Simulation summary

Task: estimate the DFT-HSE06 result for Ti₃Zn₂N (001) (P4₁32, no. 213) (6.8 Å thick film).
Answer: calculated E_g 0.00 eV

Task: estimate the DFT-r2SCAN result for a (001)-oriented slab of TaMo (parent-cubic {110} orientation, thickness of about 11 Å, with replacement of the outermost tantalum by niobium).
Answer: calculated E_g 0.00 eV

Q: What does DFT-HSE06 give for HfIrGe (101̄0) (P6₃mc, no. 186) (11.0 Å thick film)?
A: The calculated E_g is 0.00 eV.
As measured, bulk HfIrGe (Pnma) has a band gap of 0 eV (a metal, no gap).

Task: estimate the LAK result for Li₂IrI₆ (P3̄1m, no. 162) (remark: doubtful: a missing or small moment may come from starting with too little spin, or none).
Answer: calculated E_g 0.00 eV

Q: What does DFT-HSE06 give for Sr₃PdP₄ (Immm, no. 71)?
A: The calculated E_g is 0.00 eV.

Task: estimate the r2SCAN+rVV10 result for the (010) surface of SnGe4Te5 (Cm) (6.3 Å film).
Answer: calculated E_g 0.45 eV

Q: What does r2SCAN+D3(BJ)-ATM give for double perovskite Ca₂ScOsO₆ (010) (8.4 Å thick film) (remark: not the ground state)?
A: The calculated E_g is 0.67 eV.

Task: estimate the DFT-HSE06 result for Ti₅IrGa₂ (100) (I4/mmm, no. 139) (4.5 Å thick film).
Answer: calculated E_g 0.00 eV